Compound  Symmetry  System  Theory  Result  measured
Fe6O7F5  C2  at T = 300 K  r²SCAN+U  lattice contribution to the thermal conductivity parallel to a 5.4 W/mK; κL along b 7.5 W/mK; κL,c 4.2 W/mK  -
2H-CuYO2  -  at T = 600 K  DFT (r2SCAN)  lattice contribution to the thermal conductivity parallel to a 8.4 W/mK; κL along b 8.4 W/mK; κL,c 11 W/mK  -
Li2O  P4_2/mnm  at T = 300 K  DFT (r2SCAN)  lattice contribution to the thermal conductivity parallel to a 16 W/mK; κL along b 16 W/mK; κL,c 29 W/mK  -
TaAgS3  Cmcm  at T = 300 K  DFT (r2SCAN)  phononic part of the thermal conductivity 4.4 W/mK; phonon thermal conductivity of the isotopically pure crystal 4.4 W/mK; lattice thermal conductivity at a crystallite size of 100 nm 3.5 W/mK; lattice heat diffusivity 2.2 mm²/s; volumetric heat capacity at constant volume 2.00 MJ/(m³ K); mode-heat-capacity-weighted average anharmonic linewidth as a percentage of frequency 6.3  -
SnSr4Se5  I4  at T = 300 K  r²SCAN+rVV10  lattice contribution to the thermal conductivity parallel to a 3.0 W/mK; κL along b 3.0 W/mK; κL,c 3.0 W/mK  -
La2SiO5  P2_1/c  at T = 300 K  DFT (r2SCAN)  phononic part of the thermal conductivity 2.0 W/mK; phonon thermal conductivity of the isotopically pure crystal 2.0 W/mK; lattice thermal conductivity at a crystallite size of 100 nm 1.6 W/mK; lattice heat diffusivity 0.94 mm²/s; volumetric heat capacity at constant volume 2.11 MJ/(m³ K); mode-heat-capacity-weighted average anharmonic linewidth as a percentage of frequency 3.8  -
CoAs2  P2_1/c  at T = 300 K  DFT (r2SCAN)  phononic part of the thermal conductivity 28 W/mK; phonon thermal conductivity of the isotopically pure crystal 28 W/mK; lattice thermal conductivity at a crystallite size of 100 nm 15 W/mK; lattice heat diffusivity 11 mm²/s; volumetric heat capacity at constant volume 2.45 MJ/(m³ K); mode-heat-capacity-weighted average anharmonic linewidth as a percentage of frequency 0.28  thermal conductivity = 11.7 W/(m K) (polycrystal, 300 K, total thermal conductivity)
V3LaO9  P2_1/m  at T = 300 K  DFT (r2SCAN)  lattice contribution to the thermal conductivity parallel to a 1.5 W/mK; κL along b 2.6 W/mK; κL,c 1.9 W/mK  -
MgZn2Se3  Cc  at 600 K  DFT (r2SCAN)  phononic part of the thermal conductivity 5.1 W/mK; phonon thermal conductivity of the isotopically pure crystal 5.2 W/mK; lattice thermal conductivity at a crystallite size of 100 nm 3.0 W/mK; lattice heat diffusivity 3.0 mm²/s; volumetric heat capacity at constant volume 1.71 MJ/(m³ K); mode-heat-capacity-weighted average anharmonic linewidth as a percentage of frequency 2.4  -
CrY3O6  R-3  at T = 300 K  r²SCAN+U  lattice contribution to the thermal conductivity parallel to a 14 W/mK; κL along b 14 W/mK; κL,c 12 W/mK  -
RhLa6O12  R-3  at T = 600 K  DFT (r2SCAN)  phononic part of the thermal conductivity 2.1 W/mK; phonon thermal conductivity of the isotopically pure crystal 2.1 W/mK; lattice thermal conductivity at a crystallite size of 100 nm 1.7 W/mK; lattice heat diffusivity 0.83 mm²/s; volumetric heat capacity at constant volume 2.48 MJ/(m³ K); mode-heat-capacity-weighted average anharmonic linewidth as a percentage of frequency 6.3  -
TaMnO4  C2/m  at T = 600 K  r²SCAN+U  lattice contribution to the thermal conductivity parallel to a 2.5 W/mK; κL along b 5.0 W/mK; κL,c 3.8 W/mK  -